When Zn substituting for Ga (site 2 of 4) in InGa4P5 (space group R3m) (8.33% Zn) is calculated with DFT (PBEsol), the calculated widest gap in the density of states around E<sub>F</sub> is 1.177 eV and the calculated electronic gap between occupied and empty levels is 0.000 eV.

When MgInF5 (space group C2/c) is calculated with PBEsol+D3, the calculated widest gap in the density of states around E<sub>F</sub> is 4.426 eV and the calculated electronic gap between occupied and empty levels is 4.426 eV.

We ran HSE06 hybrid DFT on neutral interstitial xenon in CsAgSnCl<sub>6</sub> (cesium silver tin chloride) (space group P312) (27-atom simulation cell) and found that its calculated widest gap in the density of states around E<sub>F</sub> is 3.744 eV and its calculated electronic gap between occupied and empty levels is 3.744 eV.

When As1 F1 O1 (space group Cc) is calculated with HSEsol, the calculated widest gap in the density of states around E<sub>F</sub> is 5.439 eV and the calculated electronic gap between occupied and empty levels is 5.439 eV.

We ran B1WC on arsenic incorporated on the nitrogen sublattice (site 2 of 3) in In<sub>2</sub>Ga<sub>3</sub>N<sub>5</sub> (indium gallium nitride) (space group I-4m2) (substituted fraction x = 1/25) and found that its calculated widest gap in the density of states around E<sub>F</sub> is 1.173 eV and its calculated electronic gap between occupied and empty levels is 1.173 eV. When In2Ga3N5 (alloy, P63mc) is measured, the band gap is 2.05 eV (film, optical transmission).

We ran DFT (PBEsol) on a neutral sulfur-site vacancy (next to 1 In and 2 Sc) in a sheet of ScInS<sub>3</sub> (scandium indium sulfide) (20-atom simulation cell) and found that its calculated widest gap in the density of states around E<sub>F</sub> is 1.510 eV and its calculated electronic gap between occupied and empty levels is 1.510 eV.

When iodine incorporated on the sulfur sublattice (site 1 of 2) in a sheet of Pt3 S4 Se1 Te1 (substituted fraction x = 1/16) is calculated with r2SCAN meta-GGA, the calculated widest gap in the density of states around E<sub>F</sub> is 1.352 eV and the calculated electronic gap between occupied and empty levels is 0.000 eV.

When As3 B7 P2 Sb2 (space group R3m) is calculated with r²SCAN+rVV10, the calculated widest gap in the density of states around E<sub>F</sub> is 0.486 eV and the calculated electronic gap between occupied and empty levels is 0.486 eV.

When Ga8BiSe7 (space group C2/m) (close pair) is calculated with HSE06+D3(BJ) (remark: doubtful), the calculated widest gap in the density of states around E<sub>F</sub> is 0.570 eV.

We ran rVV10 on Au1 H1 S1 (space group Aem2) and found that its calculated widest gap in the density of states around E<sub>F</sub> is 1.690 eV and its calculated electronic gap between occupied and empty levels is 1.690 eV.

When a neutral iodine-on-calcium antisite in CaCdI<sub>4</sub> (calcium cadmium iodide) (space group C2/m) (36-atom simulation cell) is calculated with r²SCANh, the calculated widest gap in the density of states around E<sub>F</sub> is 1.395 eV, the calculated electronic gap between occupied and empty levels is 1.278 eV, the total spin magnetic moment of the cell is 3 μ_B and the maximum local spin moment is 1.054 μ_B.

When nitrogen incorporated on the oxygen sublattice (site 2 of 3) in Bi<sub>3</sub>GaO<sub>6</sub> (bismuth gallium oxide) (space group P2<sub>1</sub>/c) (substituted fraction x = 1/24) is calculated with DSH (remark: doubtful), the calculated widest gap in the density of states around E<sub>F</sub> is 2.066 eV.

We ran HSE06 hybrid DFT on SrTiF<sub>5</sub> (strontium titanium fluoride) (space group C2/c) and found that its calculated widest gap in the density of states around E<sub>F</sub> is 4.124 eV, its calculated electronic gap between occupied and empty levels is 3.411 eV and its maximum local spin moment is 0.909 μ_B.

When a neutral As vacancy (site 2 of 4) in Ga6NPAs4 (space group Cm) (36-atom cell) is calculated with TASK, the calculated widest gap in the density of states around E<sub>F</sub> is 0.689 eV and the calculated electronic gap between occupied and empty levels is 0.000 eV.

When a neutral bismuth-site vacancy (site 2 of 3) in Bi3 Fe3 O12 Pb1 Ti1 (space group P1) (40-atom simulation cell) is calculated with r²SCAN+rVV10 (remark: not the ground state), the calculated widest gap in the density of states around E<sub>F</sub> is 0.403 eV and the calculated electronic gap between occupied and empty levels is 0.403 eV.

When Al6 As2 P3 Sb1 (space group Cm) is calculated with DD-r²SCANH, the calculated widest gap in the density of states around E<sub>F</sub> is 1.779 eV and the calculated electronic gap between occupied and empty levels is 1.779 eV.

When Mo3 S4 Te4 W1 (space group Pmm2) is calculated with GW (G₀W₀@r²SCAN), the calculated widest gap in the density of states around E<sub>F</sub> is 1.086 eV and the calculated electronic gap between occupied and empty levels is 1.086 eV.

We ran HSE06 hybrid DFT on a neutral lead-site vacancy in MgPb<sub>2</sub>SnS<sub>4</sub> (magnesium lead tin sulfide) (space group P-1) (32-atom simulation cell) and found that its calculated widest gap in the density of states around E<sub>F</sub> is 0.986 eV and its calculated electronic gap between occupied and empty levels is 0.986 eV.

We ran HSE06 hybrid DFT on Ga<sub>6</sub>AlAs<sub>7</sub> (gallium aluminum arsenide) (space group R3) and found that its calculated widest gap in the density of states around E<sub>F</sub> is 1.575 eV and its calculated electronic gap between occupied and empty levels is 1.575 eV.

When a neutral Se vacancy (site 2 of 2) in Cd6SSe2Te3 (space group Cm) (36-atom cell) is calculated with M08-HX, the calculated widest gap in the density of states around E<sub>F</sub> is 3.887 eV and the calculated electronic gap between occupied and empty levels is 3.887 eV.

When bismuth incorporated on the tungsten sublattice in SrWO<sub>4</sub> (strontium tungsten oxide) (space group C2/c) (substituted fraction x = 1/4) is calculated with HSE06 hybrid DFT, the calculated widest gap in the density of states around E<sub>F</sub> is 2.925 eV, the calculated electronic gap between occupied and empty levels is 0.118 eV, the total spin magnetic moment of the cell is 1 μ_B and the maximum local spin moment is 0.397 μ_B.

We ran HSE06 hybrid DFT on a neutral arsenic-site vacancy (next to 3 Al and 1 In) in InAl<sub>3</sub>As<sub>4</sub> (indium aluminum arsenide) (space group I2<sub>1</sub>2<sub>1</sub>2<sub>1</sub>) (32-atom simulation cell) and found that its calculated widest gap in the density of states around E<sub>F</sub> is 0.680 eV and its calculated electronic gap between occupied and empty levels is 0.000 eV.

We ran HSE06 hybrid DFT on a neutral Zn interstitial in MgZn5S5Te (space group P3m1) (48-atom cell) and found that its calculated widest gap in the density of states around E<sub>F</sub> is 0.958 eV and its calculated electronic gap between occupied and empty levels is 0.958 eV.

We ran r²SCAN+D3(BJ)-ATM on rutile SnO2 (space group P42/mnm) and found that its calculated widest gap in the density of states around E<sub>F</sub> is 1.828 eV and its calculated electronic gap between occupied and empty levels is 1.828 eV. When SnO2 (P42/mnm) is measured, the band gap is 3.8 eV (rutile, powder, UV-vis-NIR diffuse reflectance).

When tantalum incorporated on the zinc sublattice in InGaZnO<sub>4</sub> (indium gallium zinc oxide) (space group R3m) (substituted fraction x = 1/4) is calculated with HSE06 hybrid DFT, the calculated widest gap in the density of states around E<sub>F</sub> is 2.321 eV and the calculated electronic gap between occupied and empty levels is 0.000 eV. Measurements on undoped InGaZnO4 (R-3m) find a band gap of 3.5 eV (single crystal).

We ran r²SCANh on K<sub>2</sub>Cr<sub>2</sub>O<sub>7</sub> (potassium chromium oxide) (space group C2/c) and found that its calculated widest gap in the density of states around E<sub>F</sub> is 3.924 eV and its calculated electronic gap between occupied and empty levels is 3.924 eV.

We ran DD-r²SCANH on phosphorus incorporated on the sulfur sublattice (site 2 of 2) in Ga1 In5 S2 Se4 (space group P3m1) (substituted fraction x = 1/6) and found that its calculated widest gap in the density of states around E<sub>F</sub> is 0.589 eV, its calculated electronic gap between occupied and empty levels is 0.502 eV, its total spin magnetic moment of the cell is 1 μ_B and its maximum local spin moment is 0.378 μ_B.

We ran HSE06 hybrid DFT on a neutral oxygen-site vacancy (next to 4 Zn) in CdZn<sub>3</sub>SnO<sub>6</sub> (cadmium zinc tin oxide) (space group R3m) (33-atom simulation cell) and found that its calculated widest gap in the density of states around E<sub>F</sub> is 0.947 eV and its calculated electronic gap between occupied and empty levels is 0.052 eV.

When a neutral magnesium-site vacancy (site 2 of 2) in MgZn<sub>2</sub>O<sub>3</sub> (magnesium zinc oxide) (space group Amm2) (24-atom simulation cell) is calculated with PBE0 (remark: doubtful: the moment doesn't fit the electron count, so bands are partly filled on this k-mesh), the calculated widest gap in the density of states around E<sub>F</sub> is 1.829 eV, the calculated electronic gap between occupied and empty levels is 0.000 eV, the total spin magnetic moment of the cell is 1.5 μ_B and the maximum local spin moment is 0.533 μ_B. In the lab, MgZn2O3 (alloy, P63mc) shows a band gap of 3.99 eV (film, optical transmission).

We ran Hartree-Fock on Ga3AlB4N8 (space group Cm) and found that its calculated widest gap in the density of states around E<sub>F</sub> is 10.81 eV and its calculated electronic gap between occupied and empty levels is 10.81 eV.

We ran MS-B86bl on zirconium incorporated on the scandium sublattice in Cl1 S1 Sc1 (space group Pmmn) (substituted fraction x = 1/8) and found that its calculated widest gap in the density of states around E<sub>F</sub> is 2.129 eV and its calculated electronic gap between occupied and empty levels is 0.000 eV.

We ran PBEsol+D3(BJ) on neutral interstitial indium in KIn<sub>5</sub>S<sub>8</sub> (potassium indium sulfide) (space group C2/m) (28-atom simulation cell) and found that its calculated widest gap in the density of states around E<sub>F</sub> is 0.960 eV and its calculated electronic gap between occupied and empty levels is 0.000 eV.